Calculated properties

Au2Al (Cmmm)
functional: HSE06 hybrid DFT
computed band-gap energy: 0.0 eV
measured: Au2Al (phase not stated): band gap = 0 eV (metallic, no gap)

AuAl (P6/mmm)
functional: HSE06 hybrid DFT
computed band-gap energy: 0.0 eV
measured: AuAl (monoclinic B31, P21/m): band gap = 0 eV (metallic, no gap)

In2Al2GaP4As (Imm2)
functional: HSE06 hybrid DFT
computed band-gap energy: 2.0 eV

InAlP2 (I-42d), (001) plane strained biaxially by +3%
functional: DFT-LDA
computed band-gap energy: 1.2 eV
measured: Al0.5In0.5P (alloy, F-43m): smallest direct gap = 2.69 eV (film, 5 K)